Simulation summary

CaY2Te2S2 (R-3m, rhombohedral) / DFT (PBE) / volume 29.4 Å³ per atom
LiSrHTe (P3m1, trigonal) / DFT (PBE) / volume 21.4 Å³ per atom
Ba2SrI6 (P-62m, hexagonal) / r2SCAN+rVV10 / volume 39.8 Å³ per atom
titanium trichloride (R-3c, rhombohedral) / rev-vdW-DF2 / volume 21.7 Å³ per atom; vs lab value: TiCl3 (R-3): volume 24.04 Å³/atom (diffraction)
TiVO4 (P212121) / r2SCAN+U / volume 9.1 Å³ per atom
Si2O3(SO4) (C2, monoclinic) / DFT (PBE) / volume 15.3 Å³ per atom
Na6O(CO3)2 (P-3) / DFT (PBE) / volume 13.6 Å³ per atom
1T-tantalum diselenide / r2SCAN+rVV10 / volume 22.1 Å³ per atom; vs lab value: TaSe2 (P63/mmc): volume 21.58 Å³/atom (diffraction)
KB5C (Pmc21, orthorhombic) / DFT (PBE) / volume 10.1 Å³ per atom
RaPdI6 (R-3, rhombohedral) / r2SCAN+rVV10 / volume 37.5 Å³ per atom
ThIr2P2 (P3121, trigonal) / r2SCAN meta-GGA / volume 18.6 Å³ per atom
Li6Zn5O8 (P1, triclinic) / r2SCAN meta-GGA / volume 10.3 Å³ per atom